Calculated properties

Q: What does DFT-PBEsol give for TaNSe (P21/c, no. 14) (uniaxial strain ε = -0.8% along [010])?
A: The volume is 14.3 Å³ per atom.

Task: estimate the DFT-PBEsol result for Hf8C3N3 (C2/m, no. 12) (under biaxial strain of +2% in the (001) plane).
Answer: volume 13.8 Å³ per atom

Task: estimate the DFT-PBEsol result for ordered Sn0.5Ge0.5Te (R-3m, no. 166).
Answer: volume 28.2 Å³ per atom

Task: estimate the MACE-MPA-0 (machine-learned potential) result for ordered BaZr0.5Ti0.5O3 (Pmm2, no. 25) (under biaxial strain of -2.25% in the (001) plane).
Answer: volume 14.2 Å³ per atom

Q: What does DFT-PBE give for γ-TiH (P42/mmc) (-1.5% biaxial strain in the (001) plane)?
A: The volume is 9.8 Å³ per atom.

Task: estimate the DFT-PBE result for ordered In0.5Ga0.5P0.5As0.5 (R3m, no. 160) (under biaxial strain of -0.5% in the (0001) plane).
Answer: volume 24.9 Å³ per atom

Task: estimate the optB88-vdW result for Hf3ZrTi2N6 (C2/m, no. 12).
Answer: volume 11.1 Å³ per atom

Q: What does PET-MAD-S 1.6 (machine-learned potential) give for rock-salt calcium oxide (under biaxial strain of +2% in the (001) plane)?
A: The volume is 14.2 Å³ per atom.
Experimentally, unstrained CaO (Fm-3m) has a volume of 13.94 Å³/atom (298 K, diffraction).

Task: estimate the DFT-PBEsol result for PdNi3Si4 (Pm, no. 6) (uniaxial strain ε = -1% along [001]).
Answer: volume 12.5 Å³ per atom

Task: estimate the DFT-PBEsol result for HInO2 (Pmn21, no. 31) (uniaxial strain ε = -1.5% along [001]).
Answer: volume 9.9 Å³ per atom
In experiments on unstrained HInO2 (Pmn21), the volume is 9.80 Å³/atom (diffraction).

Task: estimate the DFT (LDA) result for ordered InCl0.5I0.5 (Amm2, no. 38).
Answer: volume 30.2 Å³ per atom

Q: What does DFT-r2SCAN give for Au2Pb (Fd-3m) (+1% biaxial strain in the (001) plane)?
A: The volume is 21.9 Å³ per atom.
When unstrained Au2Pb (Fd-3m) is measured, the volume is 20.75 Å³/atom (diffraction).

Task: estimate the PBE+D3(BJ) result for Sb2SSeTe (R3m, no. 160).
Answer: volume 26.8 Å³ per atom

Task: estimate the DFT-PBEsol result for Li3Co2TaO6 (C2/m).
Answer: volume 9.3 Å³ per atom

Task: estimate the DFT (LDA) result for delafossite copper aluminum oxide (R-3m, no. 166) (under biaxial strain of +1.2% in the (0001) plane).
Answer: volume 9.8 Å³ per atom
Experimentally, unstrained CuAlO2 (R-3m) has a volume of 10.04 Å³/atom (diffraction).

Task: estimate the MACE-MPA-0 (machine-learned potential) result for Cu2Ag5In3 (Pm) (-1.5% biaxial strain in the (001) plane).
Answer: volume 19.1 Å³ per atom